Simulation summary

Q: What does GGA-PBE give for tetragonal Ni2Fe3 in P4/mmm?
A: The volume is 11.4 Å³/atom.

Q: What does MACE-MPA-0 (machine-learned potential) give for tetragonal NbTiO4 in I-4m2 (-0.8% uniaxial strain along [110])?
A: The volume is 12.5 Å³/atom.

Q: What does GGA-PBE give for Sm3Mn4Co7B4 in Cmmm?
A: The volume is 12.6 Å³/atom.

Task: estimate the GGA-PBE result for trigonal Pd3Co7 in P3m1 (-0.5% uniaxial strain along [1-100]).
Answer: volume 12.4 Å³/atom

Task: estimate the GGA-PBE result for orthorhombic CuCdSSe in Pmm2.
Answer: volume 23.3 Å³/atom

Task: estimate the SevenNet-l3i5+D3(BJ) (machine-learned potential) result for beta-Si3N4.
Answer: volume 10.4 Å³/atom
Experiment gives it a volume of 10.39 Å³/atom (200 K, diffraction).

Q: What does rVV10 give for monoclinic H4FeNiO4 in P2/m?
A: The volume is 8.2 Å³/atom.

Q: What does r²SCAN give for hexagonal Al5Mo in P6322?
A: The volume is 15.1 Å³/atom.
As measured, it has a volume of 15.43 Å³/atom (diffraction).

Q: What does r²SCAN give for rhombohedral RbTe2Se6 in R-3m (at 3 GPa)?
A: The volume is 31.8 Å³/atom.

Task: estimate the GFN1-xTB (tight binding) result for tetragonal Ga4As3Bi in P-4m2.
Answer: volume 27.1 Å³/atom

Q: What does LDA give for rhombohedral Al2S3 in R-3?
A: The volume is 17.1 Å³/atom.

Task: estimate the CHGNet 0.3.0 (machine-learned potential) result for rhombohedral Al3ScZn2O8 in R-3m (+0.8% biaxial strain in the (0001) plane).
Answer: volume 10.5 Å³/atom

Task: estimate the EAM (force field) result for Co5Pd in P-3m1.
Answer: volume 11.9 Å³/atom

Q: What does GGA-PBE give for rhombohedral ordered RuGe0.75Si0.25 in R3?
A: The volume is 14.3 Å³/atom.

Task: estimate the PET-OMat-S (machine-learned potential) result for orthorhombic AgCoZr2 in Amm2 (-0.5% biaxial strain in the (010) plane).
Answer: volume 18.6 Å³/atom

Q: What does LDA give for monoclinic Pb3S2Se in P2/m?
A: The volume is 25.4 Å³/atom.

Task: estimate the LDA result for NiAs-type TiS (+2.25% biaxial strain in the (0001) plane).
Answer: volume 14.3 Å³/atom
In the lab, unstrained TiS (P63/mmc) shows a volume of 15.18 Å³/atom (diffraction).

Task: estimate the SevenNet-0 (machine-learned potential) result for ThCr2Si2-type Ir2YSi2.
Answer: volume 16.7 Å³/atom
As measured, Ir2YSi2 (P4/nmm) has a volume of 16.12 Å³/atom (293 K, diffraction).

Task: estimate the GGA-PBEsol result for orthorhombic Nb3HfO8 in Cmmm (+1.6% uniaxial strain along [100]).
Answer: volume 12.0 Å³/atom

Task: estimate the r2SCAN+D3(BJ) result for rock-salt SrTe in Fm-3m.
Answer: volume 37.1 Å³/atom

Q: What does LDA give for trigonal Bi2Ag3SbS6 in P-3m1?
A: The volume is 20.5 Å³/atom.

Task: estimate the MACE-MPA-0 (machine-learned potential) result for orthorhombic NbYLa2O7 in Ama2.
Answer: volume 14.6 Å³/atom

Q: What does LDA give for rhombohedral Ag3BO3 in R32 (-2.4% uniaxial strain along [0001])?
A: The volume is 12.3 Å³/atom.
In experiments on unstrained Ag3BO3 (R32), the volume is 13.59 Å³/atom (diffraction).

Q: What does RPBE+D3 give for orthorhombic ordered In0.5Al0.5Sb in Pmn21?
A: The volume is 32.6 Å³/atom.

Q: What does GFN1-xTB (tight binding) give for InGaP2 in P3m1?
A: The volume is 24.1 Å³/atom.

Q: What does r²SCAN give for triclinic ZnHg3CdMgTe6 in P1 (+2.4% uniaxial strain along [010])?
A: The volume is 34.2 Å³/atom.

Task: estimate the PET-OMat-S (machine-learned potential) result for Tl6TeO6 in R-3 (+0.75% uniaxial strain along [1-100]).
Answer: volume 23.8 Å³/atom

Task: estimate the r2SCAN+rVV10 result for SnMoS2Se2 in P3m1 (-0.75% biaxial strain in the (0001) plane).
Answer: volume 21.4 Å³/atom

Q: What does LDA give for trigonal HfSSe in P-3m1?
A: The volume is 22.0 Å³/atom.

Task: estimate the WC result for cubic LaSi2 in P4132.
Answer: volume 21.7 Å³/atom

Q: What does PBEsol+D3(BJ) give for hexagonal ordered CaCl1.5Br0.5 in P-6m2?
A: The volume is 33.3 Å³/atom.

Task: estimate the MEAM (force field) result for wurtzite AlN in P63mc (+2% biaxial strain in the (0001) plane).
Answer: volume 10.6 Å³/atom
Measurements on unstrained AlN (P63mc) find a volume of 10.43 Å³/atom (diffraction).